Simulation summary

crystal	symmetry	system	theory	average volume per atom [Å³ per atom]	observed
AgCuHgGeSe4	Ama2	-	PET-OMat-S (machine-learned potential)	26.0	-
CoMo11	Immm	-	EAM (force field)	15.4	-
SrSnSe2	Pmc21	-	vdW-DF	32.0	-
Pb2GaNbO6	Fm-3m	-	MS2	12.5	-
Ti2Al	Cmcm	-	DFT (PBEsol)	16.1	-
C8H16N2O8S2	P-1	-	HSE06+D3	9.1	volume = 9.32 Å³/atom (295 K, diffraction)
GaVO4	Cmcm	-	hybrid DFT (HSE06)	11.6	-
Ag8Al	C2/m	-	EAM (force field)	17.0	-
Mg3N2	P-3m1	-	DFT (PBEsol)	11.5	-
Mg2Zn3Se3Te2	Cm	-	PET-OMAD-S+D3(BJ) (machine-learned potential)	25.3	-
Nb3Ni2	P63/mmc	-	DFT (PBEsol)	16.1	-
CaK2Se2	P-3m1	+1.6% biaxial strain in the (10-10) plane	DFT (r2SCAN)	32.1	-